Simulation summary

HfTiN2O (I4mm) (+0.8% biaxial strain in the (110) plane) was studied in BLYP+U (remark: without LO-TO splitting), where its highest phonon wavenumber at q = 0 (without LO–TO splitting) equals 740 cm-1.
ordered InP₀.₄As₀.₄Sb₀.₂ (#8) (-0.8% uniaxial strain along [100]) was studied in PET-OMAD-S (machine-learned potential) (remark: without LO-TO splitting), where its highest phonon wavenumber at q = 0 (without LO–TO splitting) equals 311 cm-1.
ordered K₀.₂₅Rb₀.₇₅SrBi (#107) was studied in SevenNet-0+D3(BJ) (machine-learned potential) (remark: doubtful: it relaxed to a cell whose proportions differ from the given one's by over 8%; without LO-TO splitting), where its highest phonon wavenumber at q = 0 (without LO–TO splitting) equals 113 cm-1.
La2LuAlO6 (P21/c) (on the lattice of La2LuScO6) was studied in r2SCAN (remark: without LO-TO splitting), where its highest phonon wavenumber at q = 0 (without LO–TO splitting) equals 597 cm-1.
cubic potassium tantalum oxide (+1.2% shear strain between [110] and [001]) was studied in PBEsol (remark: without LO-TO splitting), where its highest phonon wavenumber at q = 0 (without LO–TO splitting) equals 533 cm-1. Experimentally, unstrained KTaO3 (Pm-3m) has a highest zone-centre phonon of 546 cm⁻¹ (single crystal, 300 K, hyper-Raman scattering).
Mg2TiZn6 (P6/mmm) was studied in SevenNet-l3i5 (machine-learned potential) (remark: without LO-TO splitting), where its highest phonon wavenumber at q = 0 (without LO–TO splitting) equals 200 cm-1.
Sc2C3N6 (R-3c) was studied in PBEsol (remark: without LO-TO splitting), where its highest phonon wavenumber at q = 0 (without LO–TO splitting) equals 2246 cm-1.
Within non-SCC DFTB (tight binding), SiC (silicon carbide) (#156) (-3% uniaxial strain along [11-20]) (remark: without LO-TO splitting) is found to have a highest phonon wavenumber at q = 0 (without LO–TO splitting) of 885 cm-1. As measured, unstrained SiC (3-layer polytype, F-43m) has a highest zone-centre phonon of 795 cm⁻¹ (Raman).
Within r2SCAN, TaZrCo₄Si₄ (#65) (-1.6% biaxial strain in the (001) plane) (remark: without LO-TO splitting) is found to have a highest phonon wavenumber at q = 0 (without LO–TO splitting) of 579 cm-1.
Mg2Zr2Cd (I4/mmm) (on the lattice of Mg2Zr2Zn) was studied in MACE-MPA-0 (machine-learned potential) (remark: without LO-TO splitting), where its highest phonon wavenumber at q = 0 (without LO–TO splitting) equals 254 cm-1.
MgYAu2Cd2 (P-3m1) was studied in PBEsol (remark: without LO-TO splitting), where its highest phonon wavenumber at q = 0 (without LO–TO splitting) equals 237 cm-1.
Within PBEsol, TaV₂WC₄ (#160) (remark: without LO-TO splitting) is found to have a highest phonon wavenumber at q = 0 (without LO–TO splitting) of 712 cm-1.
SnTa₂ (#139) was studied in PBEsol (remark: without LO-TO splitting), where its highest phonon wavenumber at q = 0 (without LO–TO splitting) equals 197 cm-1.
ordered Cs₀.₅KRb₀.₅AuP (#6) was studied in PET-MAD-S 1.6 (machine-learned potential) (remark: without LO-TO splitting), where its highest phonon wavenumber at q = 0 (without LO–TO splitting) equals 296 cm-1.
Ga5AsSb4 (Imm2) was studied in PET-OMAD-S+D3(BJ) (machine-learned potential) (remark: without LO-TO splitting), where its highest phonon wavenumber at q = 0 (without LO–TO splitting) equals 254 cm-1.
ordered RbSe₀.₇₅S₀.₂₅ (#156) was studied in r2SCAN (remark: without LO-TO splitting), where its highest phonon wavenumber at q = 0 (without LO–TO splitting) equals 359 cm-1.
TaLaPO (#129) was studied in MACE-MPA-0 (machine-learned potential) (remark: without LO-TO splitting), where its highest phonon wavenumber at q = 0 (without LO–TO splitting) equals 434 cm-1.
Within EAM (force field), Zr2AuAl2 (P4/mbm) (remark: without LO-TO splitting) is found to have a highest phonon wavenumber at q = 0 (without LO–TO splitting) of 314 cm-1.
InRb₂CsBr₃Cl (#6) (+1.6% biaxial strain in the (001) plane) was studied in r2SCAN (remark: without LO-TO splitting), where its highest phonon wavenumber at q = 0 (without LO–TO splitting) equals 133 cm-1.
Within HSE06, MoV₂N₃ (#155) (remark: without LO-TO splitting) is found to have a highest phonon wavenumber at q = 0 (without LO–TO splitting) of 672 cm-1.
Pb₂Si₅C (#35) was studied in PET-OMat-S (machine-learned potential) (remark: without LO-TO splitting), where its highest phonon wavenumber at q = 0 (without LO–TO splitting) equals 673 cm-1.
Within PBEsol, WTa₂N₃ (#190) (on the lattice of Ta2NbN3) (remark: without LO-TO splitting) is found to have a highest phonon wavenumber at q = 0 (without LO–TO splitting) of 662 cm-1.
Within HISS, ZnCa₄O₅ (#79) (+1.8% shear strain between [001] and [110]) (remark: without LO-TO splitting) is found to have a highest phonon wavenumber at q = 0 (without LO–TO splitting) of 473 cm-1.
MgCaSe₂ (#166) was studied in vdW-DF-C09 (remark: without LO-TO splitting), where its highest phonon wavenumber at q = 0 (without LO–TO splitting) equals 297 cm-1.